Formula & Space group & Theory & Remark & Result & expt. \\
\hline
CoI6 & I41/a & r2SCAN+U+rVV10 & - & largest atomic magnetic moment 2.55 Bohr magnetons; saturation magnetic polarisation J_s 0.00 T; FM stabilisation energy against the most favourable competing order -3.8 meV per magnetic atom & - \\
Na2Ni2TiO5 & P-1 & r2SCAN+U & - & largest atomic magnetic moment 1.65 Bohr magnetons; saturation magnetic polarisation J_s 0.00 T; FM stabilisation energy against the most favourable competing order -10 meV per magnetic atom & - \\
TiPdAl & P63/mmc & r2SCAN & - & largest atomic magnetic moment 0.45 Bohr magnetons; saturation magnetic polarisation J_s 0.00 T; unsigned degree of spin polarisation at E_F 0.0 %; FM stabilisation energy against the most favourable competing order -14 meV per magnetic atom & - \\
HfMn6Ge6 & Immm, #71 & r2SCAN & - & largest atomic magnetic moment 2.47 Bohr magnetons; saturation magnetic polarisation J_s 0.86 T; unsigned degree of spin polarisation at E_F 1 %; FM stabilisation energy against the most favourable competing order 30 meV per magnetic atom & - \\
Ni2MnTeO6 & R3 & r2SCAN+U & - & largest atomic magnetic moment 4.16 Bohr magnetons; saturation magnetic polarisation J_s 0.00 T; FM stabilisation energy against the most favourable competing order -21 meV per magnetic atom & - \\
FeNiPdPt & Pmmm, #47 & r2SCAN & - & largest atomic magnetic moment 3.47 Bohr magnetons; saturation magnetic polarisation J_s 1.10 T; unsigned degree of spin polarisation at E_F 62 %; FM stabilisation energy against the most favourable competing order 39 meV per magnetic atom & - \\
Mn2F5 & C2/c & PBE+U & the magnetic order is undecided & largest atomic magnetic moment 4.28 Bohr magnetons; saturation magnetic polarisation J_s 0.09 T; FM stabilisation energy against the most favourable competing order -10 meV per magnetic atom & - \\
SrCuIO6 & R3, #146 & r2SCAN & the magnetic order is undecided & largest atomic magnetic moment 1.01 Bohr magnetons; saturation magnetic polarisation J_s 0.00 T; FM stabilisation energy against the most favourable competing order 0.0 meV per magnetic atom & - \\
Fe4Ni3H3 & R3 & r2SCAN & - & largest atomic magnetic moment 2.63 Bohr magnetons; saturation magnetic polarisation J_s 1.71 T; unsigned degree of spin polarisation at E_F 69 %; FM stabilisation energy against the most favourable competing order 93 meV per magnetic atom & - \\
PdV4S8 & I-4m2, #119 & r2SCAN & - & largest atomic magnetic moment 1.32 Bohr magnetons; saturation magnetic polarisation J_s 0.00 T; unsigned degree of spin polarisation at E_F 0.0 %; FM stabilisation energy against the most favourable competing order -17 meV per magnetic atom & - \\
Mn3FeGaSe6 & P6_3, #173 & r2SCAN & - & largest atomic magnetic moment 4.20 Bohr magnetons; saturation magnetic polarisation J_s 0.00 T; FM stabilisation energy against the most favourable competing order -186.5 meV per magnetic atom & - \\
NaFePO4 & Cmcm, #63 & PBE & - & largest atomic magnetic moment 3.26 Bohr magnetons; saturation magnetic polarisation J_s 0.00 T; FM stabilisation energy against the most favourable competing order -11 meV per magnetic atom & - \\
BaFe2Si2O8 & P-3, #147 & r2SCAN+U & - & largest atomic magnetic moment 3.77 Bohr magnetons; saturation magnetic polarisation J_s 0.00 T; FM stabilisation energy against the most favourable competing order -4 meV per magnetic atom & - \\
NaMn2ScO6 & Pmc2_1, #26 & r2SCAN & - & largest atomic magnetic moment 2.39 Bohr magnetons; saturation magnetic polarisation J_s 0.00 T; FM stabilisation energy against the most favourable competing order -43 meV per magnetic atom & - \\
Cs2KCeI6 & I4/m & r2SCAN+U & the magnetic order is undecided & largest atomic magnetic moment 1.03 Bohr magnetons; saturation magnetic polarisation J_s 0.02 T; FM stabilisation energy against the most favourable competing order 0.0 meV per magnetic atom & - \\
Na2PuF8 & I4/mmm, #139 & r2SCAN & - & largest atomic magnetic moment 1.99 Bohr magnetons; saturation magnetic polarisation J_s 0.15 T; FM stabilisation energy against the most favourable competing order 10 meV per magnetic atom & - \\
UAsS & I4/mmm, #139 & r2SCAN+rVV10 & the magnetic order is undecided & largest atomic magnetic moment 2.35 Bohr magnetons; saturation magnetic polarisation J_s 0.47 T; unsigned degree of spin polarisation at E_F 83 %; FM stabilisation energy against the most favourable competing order 1 meV per magnetic atom & UAsS (P4/nmm): ordered moment = 1.24 μB (for U, 4 K, neutron powder diffraction), saturation moment per atom = 0.39 μB (4.2 K, spontaneous moment from easy-axis magnetisation) \\
Ta2CrCo3Sb3 & Imm2 & PBE & - & largest atomic magnetic moment 3.31 Bohr magnetons; saturation magnetic polarisation J_s 0.30 T; unsigned degree of spin polarisation at E_F 100 %; FM stabilisation energy against the most favourable competing order 11 meV per magnetic atom & - \\
HfMnIr2 & Pmmm, #47 & r2SCAN & - & largest atomic magnetic moment 3.98 Bohr magnetons; saturation magnetic polarisation J_s 0.00 T; unsigned degree of spin polarisation at E_F 0.0 %; FM stabilisation energy against the most favourable competing order -21 meV per magnetic atom & - \\
NaMnCl4 & Fdd2, #43 & r2SCAN+U & - & largest atomic magnetic moment 3.77 Bohr magnetons; saturation magnetic polarisation J_s 0.32 T; FM stabilisation energy against the most favourable competing order 7 meV per magnetic atom & - \\
Nb2MnCo2Ga & R-3m, #166 & r2SCAN & - & largest atomic magnetic moment 2.85 Bohr magnetons; saturation magnetic polarisation J_s 0.50 T; unsigned degree of spin polarisation at E_F 9 %; FM stabilisation energy against the most favourable competing order -49 meV per magnetic atom & - \\
PrCrGe3 & P6_3/mmc, #194 & r2SCAN & 4f moments left out & largest atomic magnetic moment 2.75 Bohr magnetons; saturation magnetic polarisation J_s 0.00 T; unsigned degree of spin polarisation at E_F 0.0 %; FM stabilisation energy against the most favourable competing order -62 meV per magnetic atom & - \\
PdTiF6 & R-3, #148 & r2SCAN & - & largest atomic magnetic moment 1.45 Bohr magnetons; saturation magnetic polarisation J_s 0.00 T; FM stabilisation energy against the most favourable competing order -9 meV per magnetic atom & - \\
Sr2FeO3Cl & P4/nmm & r2SCAN & - & largest atomic magnetic moment 3.62 Bohr magnetons; saturation magnetic polarisation J_s 0.00 T; FM stabilisation energy against the most favourable competing order -250 meV per magnetic atom & ordered moment = 3.929 μB (for Fe, 4 K, neutron powder diffraction) \\
Ce2Rh3Si & R-3m & r2SCAN & - & largest atomic magnetic moment 0.44 Bohr magnetons; saturation magnetic polarisation J_s 0.00 T; unsigned degree of spin polarisation at E_F 0.0 %; FM stabilisation energy against the most favourable competing order -2 meV per magnetic atom & - \\
Rb7Ni2F11 & I4/mmm & r2SCAN & - & largest atomic magnetic moment 1.69 Bohr magnetons; saturation magnetic polarisation J_s 0.00 T; FM stabilisation energy against the most favourable competing order -86 meV per magnetic atom & - \\
La3Fe4O12 & Pmm2 & r2SCAN+U & - & largest atomic magnetic moment 3.57 Bohr magnetons; saturation magnetic polarisation J_s 0.00 T; unsigned degree of spin polarisation at E_F 0.0 %; FM stabilisation energy against the most favourable competing order -20 meV per magnetic atom & - \\
LuFe2Ge2 & Pbcm, #57 & r2SCAN & - & largest atomic magnetic moment 2.59 Bohr magnetons; saturation magnetic polarisation J_s 0.00 T; unsigned degree of spin polarisation at E_F 0.0 %; FM stabilisation energy against the most favourable competing order -179 meV per magnetic atom & - \\
KFe2GeAs & I4mm, #107 & r2SCAN & - & largest atomic magnetic moment 2.84 Bohr magnetons; saturation magnetic polarisation J_s 0.00 T; unsigned degree of spin polarisation at E_F 0.0 %; FM stabilisation energy against the most favourable competing order -186.2 meV per magnetic atom & - \\
Zr3CoSi3 & C2/m, #12 & r2SCAN & - & largest atomic magnetic moment 0.92 Bohr magnetons; saturation magnetic polarisation J_s 0.00 T; unsigned degree of spin polarisation at E_F 0.0 %; FM stabilisation energy against the most favourable competing order -13 meV per magnetic atom & - \\
U3Ni20B6 & Fm-3m, #225 & r2SCAN & the magnetic order is undecided & largest atomic magnetic moment 1.25 Bohr magnetons; saturation magnetic polarisation J_s 0.14 T; unsigned degree of spin polarisation at E_F 13 % & - \\
Cu2Cr2Ti3Se8 & P-3m1, #164 & r2SCAN+rVV10 & - & largest atomic magnetic moment 3.44 Bohr magnetons; saturation magnetic polarisation J_s 0.40 T; unsigned degree of spin polarisation at E_F 100 %; FM stabilisation energy against the most favourable competing order 8 meV per magnetic atom & - \\